First-principles data

Crystal, Symmetry, Case, Functional, Remark, Result, experiment
ordered Sn0.5Ge0.5, No. 156, -, DFT-PBEsol, without LO-TO splitting, highest optical phonon frequency at Γ 248 1/cm, -
rock-salt ZrN, -, -1.6% biaxial strain parallel to (110), PET-MAD-S 1.6 (machine-learned potential), -, volume per atom 11.9 A^3/atom, unstrained ZrN (Fm-3m): volume 11.99 Å³/atom (diffraction)
ordered Sc0.25In0.25Al0.5N, No. 12, -, HLE17, -, electron effective mass 0.70 m0, -
YScInN3, No. 156, -1.5% biaxial strain parallel to (10-10), PET-MAD-S 1.6 (machine-learned potential), -, strain energy 6.776 meV/atom; average in-plane stress (tensile positive) -5.857 GPa, -
Mg2Rh6C, No. 225, -, HSE12, -, calculated E_gap 0.00 eV, -
Sn3Ge3Se2Te4, No. 8, at a pressure of 3 GPa, DFT (LDA), -, calculated E_gap 0.26 eV, -
α-GeTe, No. 160, -1% [1-100] uniaxial strain, DFT-r2SCAN, -, volume per atom 27.9 A^3/atom, unstrained GeTe (Fm-3m): volume 26.81 Å³/atom (diffraction)
InTaO4, C2/m, -, DFT-r2SCAN, without LO-TO splitting, highest optical phonon frequency at Γ 962 1/cm, "InTaO4 (P2/c): highest zone-centre phonon 829 cm⁻¹ (powder, Raman scattering)"
ordered Pd3In1.5Ga0.5Hf, No. 65, -, DFT-PBEsol, -, calculated E_gap 0.00 eV, -
K3BiSe4, Cmmm, -, DFT-PBEsol, -, B0 23 GPa, -
ZrPdGa, Cm, -, PET-OMat-S (machine-learned potential), -, ω_max(Γ) of the simulation cell 214.5 1/cm, -
Rb2PbCd2Se4, No. 12, -, DFT-PBEsol, -, "calculated direct gap Eg,dir 1.776 eV", -
ordered MgSe0.2Te0.8, No. 119, -, r2SCAN+D3(BJ), without LO-TO splitting, highest optical phonon frequency at Γ 299 1/cm, -
Hf2CN, No. 58, -, GAM, -, N(E) within ~0.2 eV of EF 0.368 states/eV per atom, -
Al4NAsSb2, R3m, -, DFT-r2SCAN, without LO-TO splitting, highest optical phonon frequency at Γ 702 1/cm, -
cubic BAs, -, -, GFN1-xTB (tight binding), -, volume per atom 13.1 A^3/atom, volume 13.63 Å³/atom (diffraction)